Simulation summary

Co3PdNi4 [Cm] by r2SCAN meta-GGA (remark: doubtful: it includes the strain energy of another functional's geometry) => formation energy from the elements 0.04 eV per atom
Cd4HgSTe4 [R3m] by DFT (PBEsol) => formation energy from the elements -0.35 eV per atom
C18H10Cl2O2S2 [P-1] by r2SCAN+D3(BJ) (remark: doubtful) => direction-averaged hole mass mh (harmonic mean) 5.800 m_e
C15H30InN3O3S3 [P-1] by mBEEF (remark: doubtful) => direction-averaged hole mass mh (harmonic mean) 5.226 m_e
triclinic NbS3, ε_biax = +1.6% in the (001) plane, all other strains zero by HSE06+D3 => calculated min. direct gap 1.449 eV, E_strained − E_unstrained 4.937 meV atom⁻¹, mean in-plane normal stress in the tension-positive convention 2.768 GPa [measured: unstrained NbS3 (type II, P21/m): band gap 0.38 eV (Peierls gap 2Δ of the charge-density-wave state)]
MgZn5S4Se2 [P3m1] by DD-r2SCANH => calculated band-gap energy 3.17 eV
BaCo2Si [P63/mmc], -3.6% biaxial strain in the (0001) plane, other dimensions held by HSE06 hybrid DFT => density of states N(E) averaged over approximately EF ± 0.2 eV 0.294 states/eV per atom, degree of spin polarisation around EF -7.83 %, largest on-site spin moment 1.740 μB
CsMg4Bi3 [P4/mmm] by PET-OMat-S (machine-learned potential) => lowest ω_opt(Γ) (< 0 if imaginary) 33.78 cm^-1
CoPt2Ni5 [I4/mmm] by PET-OMat-S (machine-learned potential) => GH 89.07 GPa, VRH-averaged elastic modulus E 233.9 GPa, elastic stiffness c11 305.8 GPa, elastic stiffness c12 165.6 GPa, elastic stiffness c13 171.9 GPa, elastic stiffness c33 252.8 GPa
Au3Bi [Pmmn] by HISS => density of states N(E) averaged over approximately EF ± 0.2 eV 0.294 states/eV per atom
LaIrPtSi2 [P4/nmm] by HSE06 hybrid DFT => calculated band-gap energy 0.00 eV
Cu2ZnGeTe4 [I-4], +1.5% strain along [001], no Poisson relaxation by HSE12 => calculated band-gap energy 0.77 eV
FeRhPt4 [Amm2], at the lattice parameters of FeRhNi4 by SCAN => density of states N(E) averaged over approximately EF ± 0.2 eV 0.859 states/eV per atom, degree of spin polarisation around EF 28.60 %, largest on-site spin moment 3.029 μB
Y4SnPTe2 [Imma], C2/m order with 62% unlike pairs by r2SCAN+SOC => calculated band-gap energy 0.00 eV
KBiZr2O6 [R3] by LAK => calculated band-gap energy 3.90 eV
tetragonal TlInSe2 by r2SCAN meta-GGA => GH 14.08 GPa, VRH-averaged elastic modulus E 36.18 GPa, elastic stiffness c11 43.06 GPa, elastic stiffness c12 16.86 GPa, elastic stiffness c13 14.94 GPa [measured: C11 42.11 GPa (single crystal, ultrasonic pulse-echo overlap), C12 12.59 GPa (single crystal, ultrasonic pulse-echo overlap), C13 8.93 GPa (single crystal, ultrasonic pulse-echo overlap)]